r²SCAN predicts that La2Fe2Si2N (space group C2/m) has a theoretical bandgap energy of 0.0 eV.

HSE gives Y2Lu2Ba3O9 (space group R3) a theoretical bandgap energy of 4.9 eV.

DD-r²SCANH with spin-orbit coupling predicts that NbKS2 (space group P6_3/mmc) has a theoretical bandgap energy of 1.4 eV.

DD-r²SCANH with spin-orbit coupling gives chalcopyrite copper aluminum sulfide a theoretical bandgap energy of 3.5 eV. As measured, it has a band gap of 3.45 eV.

HSE gives SrGeN2 (space group P21/c) a theoretical bandgap energy of 3.9 eV.

HSE gives Re2IrB6 (space group P-62m) a theoretical bandgap energy of 0.0 eV.

HSE gives AlS (space group P2/m) a theoretical bandgap energy of 2.6 eV.

HSE predicts that Nb2Ti2Ba2KRbO12 (space group Pm) has a theoretical bandgap energy of 3.8 eV.

TASK predicts that MoSeS (space group P-3m1) has a theoretical bandgap energy of 1.0 eV. In experiments on MoSeS (P3m1), the optical gap is 1.78 eV (film, 1 layer, 0 K, photoluminescence of the neutral exciton).

r²SCAN predicts that Al3TiHf4C7 (space group P3m1) has a theoretical bandgap energy of 0.0 eV.

HSE gives tin(II) sulfide (space group R3m) a theoretical bandgap energy of 0.3 eV. As measured, SnS (orthorhombic, Pnma) has a band gap of 1.08 eV.

HSE gives AgTe7 (space group C2) a theoretical bandgap energy of 0.8 eV.

HSE predicts that Sn3Ge5Si2O20 (space group P2) has a theoretical bandgap energy of 3.7 eV.

HSE gives Y3Sr2N3H4 (space group I4/mmm) a theoretical bandgap energy of 1.4 eV.

HSE gives SnGa2CdAs4 (space group I-4) a theoretical bandgap energy of 0.6 eV.

r²SCAN+U predicts that cobalt rhodite (space group Pnma) has a theoretical bandgap energy of 0.7 eV.

HSE gives InSbSe (space group Pm) a theoretical bandgap energy of 1.4 eV.

rev-vdW-DF2 predicts that HfGeTe4 (space group P2_1/m) has a theoretical bandgap energy of 0.5 eV. Experimentally, HfGeTe4 (Cmc21) has a band gap of 0.6 eV (UV-vis-NIR absorption).

r²SCAN+rVV10 predicts that IrCoGd2B4 (space group Pmn2_1) has a theoretical bandgap energy of 0.1 eV.

HSE gives In2AsP (space group P3m1) a theoretical bandgap energy of 0.9 eV.

rev-vdW-DF2 gives Hg5S4O14 (space group P-1) a theoretical bandgap energy of 1.0 eV.

HSE predicts that Zn2HgCs2GeTe6 (space group C2/c) has a theoretical bandgap energy of 1.3 eV.

HSE gives Y2Pt2O7 (space group Pnma) a theoretical bandgap energy of 3.0 eV.

G0W0 with spin-orbit coupling gives HfGeS3 (space group R3c) a theoretical bandgap energy of 1.6 eV.

DD-r²SCANH gives bixbyite scandium(III) oxide a theoretical bandgap energy of 6.7 eV. Experimentally, it has a band gap of 5.7 eV.

r²SCAN gives Sn2Al3LaO8 (space group Pn-3m) a theoretical bandgap energy of 2.8 eV.

HSE gives Sn2IrO6 (space group P42/mnm) a theoretical bandgap energy of 1.7 eV.

r²SCAN predicts that CoNiAgO4 (space group P2/m) has a theoretical bandgap energy of 0.4 eV.

r²SCAN+rVV10 predicts that gadolinium oxybromide (space group P4/nmm) has a theoretical bandgap energy of 4.2 eV.

HSE predicts that BiRhTe (space group P213) has a theoretical bandgap energy of 0.4 eV.

r²SCAN+rVV10 predicts that InNaCl2 (space group R-3m) has a theoretical bandgap energy of 2.6 eV.

optB86b-vdW gives germanium monoselenide (space group Pmc2_1) (NM calculation) a theoretical bandgap energy of 0.0 eV. Measurements on GeSe (orthorhombic distorted rocksalt, Pnma) find a band gap of 1.1 eV.